Calculated properties

formula; symmetry; system; functional; remark; result; experimental value
Mg3ZnTe4; P-43m; -; DD-r²SCANH with spin-orbit coupling; -; theoretical bandgap energy 3.11 eV; -
alpha-PtNa2O3; C2/c, no. 15; -; r²SCAN; -; formation enthalpy -1.35 eV atom⁻¹; -
ZrHfSb; I4/mmm, no. 139; -; r²SCAN; -; net spin moment 0.00 μB per atom; -
Co2HfGa; Fm-3m; (111) surface; r²SCAN; -; γ_surf 2.56 J/m^2; -
ordered Cs0.125K1.875BiCl5; P1, no. 1; -; HSEsol; -; theoretical bandgap energy 4.39 eV; -
ordered LiTa0.5Nb0.5O3; R3, no. 146; interstitial Ta (Ta_i); r²SCAN, against HSE06's band edges; -; deepest defect level measured from the nearest band edge 1.06 eV; -
CuAu-ordered In0.5Ga0.5P; -; -; r²SCAN+rVV10; -; "elongation of the Wulff polyhedron 1.01; flatness of the Wulff construction 1; percentage of total facet area from the dominant form in the equilibrium morphology 63 %; weighted surface energy of the Wulff shape 0.925 J/m^2; ΔEf (5 nm particle) -0.236 eV atom⁻¹; sphericity of the equilibrium crystal shape 0.93"; -
TaMnO4; P-1, no. 2; -; r²SCANh; -; mean atomic volume 10.9 Å³/atom; -
USbAs; P4/nmm, no. 129; -; r²SCAN+rVV10; -; bulk modulus 82 GPa; -
ZrSeS2; P21/m, no. 11; -; HSE; -; "theoretical lowest direct bandgap 1.26 eV; bandgap calculated with spin–orbit coupling (SOC) 1.15 eV"; -
CuNa3Cl4; Pmn21, no. 31; -; r²SCAN; -; formation enthalpy -1.62 eV atom⁻¹; -
AuCu3-type Pd3Sc; -; NM calculation; r²SCAN; -; mean atomic volume 15.7 Å³/atom; Pd3Sc (Pm-3m): volume = 15.63 Å³/atom (diffraction)
CrBr3; C2/m; -; r²SCAN+rVV10; -; "shear modulus 13 GPa; Young's modulus of elasticity 32 GPa"; -
Sc4NiTe; P21/m; -; r²SCAN; the magnetic order is undecided; "highest magnetic moment on any atom 0.24 μB; magnetisation μ0M 0.00 T; magnitude of the spin polarisation P at the Fermi energy 0.00 %; energy of the lowest non-ferromagnetic order relative to the ferromagnetic state -3 meV per magnetic atom"; -
Pt2LaSi2; P4/nmm, no. 129; -; r²SCAN+rVV10; -; formation enthalpy -1.19 eV atom⁻¹; -
MnNi6Zn; P4/mmm; -; r²SCAN; -; average energy of a set of vacancies 1.73 eV; -